Cs2NaTa3O9 [P-3m1]
functional: MACE-MPA-0 (machine-learned potential)
remark: without LO-TO splitting
highest optical phonon frequency at Γ: 813 cm^-1

Pt3CuNiAl3 intermetallic [I4mm], -1% biaxial strain in the (100) plane
functional: DFT-PBEsol
D(E) averaged from about 0.4 eV below to about 0.4 eV above E_F: 0.450 states/eV per atom
E_strain: 2.560 meV atom⁻¹
mean in-plane stress σ_∥ (positive = tensile): -2.633 GPa

RuCo2Pt5Ni2 intermetallic [P2/m]
functional: DFT-r2SCAN
remark: doubtful
wavenumber of the lowest-lying optical phonon at the Brillouin zone centre (negative if imaginary): 56.18 cm^-1

titanium rhodium zinc germanide (TiRh4Zn2Ge) [P4/mmm], +2% biaxial strain in the (001) plane
functional: DFT (LDA)
D(E) averaged from about 0.2 eV below to about 0.2 eV above E_F: 0.349 states/eV per atom

F2GaO8P2Sr2 [P2_1/c], -0.75% biaxial strain in the (001) plane
functional: DFT-PBEsol
E_strain: 0.660 meV atom⁻¹
mean in-plane stress σ_∥ (positive = tensile): -1.117 GPa

BH5Hg [C2/c]
functional: DFT-HSE06
remark: doubtful: two programs disagree under PBEsol
computed E_g^dir: 1.548 eV

LaPd2Al2 [P4/nmm]
functional: SevenNet-0 (machine-learned potential)
E_form: -0.89 eV atom⁻¹

SrIr2In9 intermetallic [P6/mmm]
functional: DFT-PBEsol
D(E) averaged from about 0.4 eV below to about 0.4 eV above E_F: 0.310 states/eV per atom

Ag2SeSiTe2 [Cmc2_1], -1.6% biaxial strain in the (100) plane
functional: DFT-HSE06
computed E_g^dir: 1.547 eV

C16H24Br4CuN2 [C2], on the lattice of C16H24Cl4CuN2
functional: N12
maximum site-projected spin moment: 0.376 μ_B

MgAg5 intermetallic [C2/m]
functional: r²SCAN+SOC
D(E) averaged from about 0.2 eV below to about 0.2 eV above E_F: 0.256 states/eV per atom

GeO4Zr [Cm]
functional: DFT-r2SCAN
atomic volume: 13.0 Å^3/atom
observed: GeO4Zr (I41/a): volume 10.41 Å³/atom (diffraction)